Ti5MoGa3 (P6_3/mcm) / r²SCAN / volume 16 Å³ per atom
Cs17Pr18AgS36 (P3m1) / HSEsol / volume 31 Å³ per atom
BaNiO2 (Cmcm) / r2SCAN+rVV10 / volume 15 Å³ per atom; vs measured: volume 15.58 Å³/atom (diffraction)
AgCo2Se4 (C2/m) / r2SCAN+rVV10 / volume 17 Å³ per atom
BaHf6N9 (R-3) / r²SCAN / volume 16 Å³ per atom
LaBiO4 (P2/c) / HSE06+D3 / volume 14 Å³ per atom
L21 Co2VAl / r²SCAN / volume 12 Å³ per atom
YZr2O5Cl (P2_1/c) / r2SCAN+rVV10 / volume 13 Å³ per atom
Ba2Cu2HfS5 (C2/m) / r²SCAN / volume 22 Å³ per atom
PbSn32S7F48 (R3) / optB86b-vdW / volume 19 Å³ per atom
ScTi2Ru4Bi (I4/mmm) / GGA-PBEsol / volume 15 Å³ per atom
Sr2GaPbN (P2_1/m) / r2SCAN+rVV10 / volume 26 Å³ per atom
Rh3GaSb (Pnma) / r²SCAN / volume 16 Å³ per atom
CsGaTeSe (C2/c) / r²SCAN / volume 37 Å³ per atom
wolframite-type MgMoO4 (P2/c) / r²SCAN / volume 11 Å³ per atom; vs measured: MgMoO4 (C2/m): volume 13.23 Å³/atom (293 K, diffraction)
Ni2Cu10AgAu11 (P4/mmm) / r²SCAN / volume 14 Å³ per atom
YCoGeO5 (Pbam) / r²SCAN / volume 11 Å³ per atom
Pd3SnGeSb (Pnma) / r²SCAN / volume 19 Å³ per atom
LaAsS (P4mm) / r2SCAN+rVV10 / volume 24 Å³ per atom
Ho3Pt2 (P4/mbm) / r²SCAN / volume 23 Å³ per atom
Hf5Si4 (P4_12_12) / r²SCAN / volume 18 Å³ per atom
Cs2Mg2AlSbTe3 (Cm) / HSE06+D3 / volume 34 Å³ per atom
Sr6NbO8 (Fm-3m) / r²SCAN / volume 17 Å³ per atom
Zn2InAsTe2 (Imm2) / r2SCAN+rVV10 / volume 28 Å³ per atom
Sc2TeI4 (C2/m) / r2SCAN+rVV10 / volume 36 Å³ per atom
PrOI (P4/nmm) / r²SCAN / volume 27 Å³ per atom; vs measured: volume 25.49 Å³/atom (diffraction)
Cs2PtAu2 (Cmce) / r2SCAN+rVV10 / volume 29 Å³ per atom
Mg3Te4 (R-3m) / r2SCAN+rVV10 / volume 27 Å³ per atom
Ba3YPd4 (P21/m) / r²SCAN / volume 29 Å³ per atom
CsAg2CdAlS4 (P2/c) / r2SCAN+rVV10 / volume 30 Å³ per atom
LiSrBiMoO6 (P2_1/m) / r²SCAN / volume 16 Å³ per atom
AgRh3V2O10 (R-3m) / r2SCAN+rVV10 / volume 12 Å³ per atom